formula; symmetry; theory; remark; net spin moment [μB/atom]; measured
trigonal CuPtMo2S6; P-3m1; r2SCAN+rVV10; the magnetic order is undecided; 0.08; -
Ni3SnTe4; P-3m1; r2SCAN+rVV10; -; 0.00; -
trigonal Fe2(P2O7)Cl2; P-3; r2SCAN; -; 0.00; -
V3Fe3Sn4; P-1; r2SCAN; -; 0.00; -
Fe2O3; Pna21; r2SCAN+U; -; 0.00; Fe2O3 (Pna21): saturation moment per atom = 0.09378 μB (nanostructure, 5 K, SQUID magnetometry)
orthorhombic CaZnUO5; Pmmn; r2SCAN; -; 0.00; -
orthorhombic ZnGa2SiO6; Aem2; r2SCAN; -; 0.00; -
tetragonal CoAlB; I-4m2; r2SCAN; -; 0.00; -
tetragonal La3Th4Ga3; P4/mbm; r2SCAN; -; 0.00; -
Rh2Si2Se; P63/mmc; r2SCAN+rVV10; -; 0.00; -
trigonal MnNb2S4; P-3m1; r2SCAN+rVV10; -; 0.00; -
monoclinic Zn4SnO5; Pm; r2SCAN+rVV10; -; 0.00; -
monoclinic Cu(SO2)4(AsF6)2; P21/c; r2SCAN+rVV10; the magnetic order is undecided; 0.04; -
tetragonal CrCl; I4/mmm; r2SCAN; -; 0.00; -
monoclinic CsNiO2; C2/c; r2SCAN; -; 0.00; -
triclinic SnV3O8; P1; r2SCAN+U; -; 0.25; -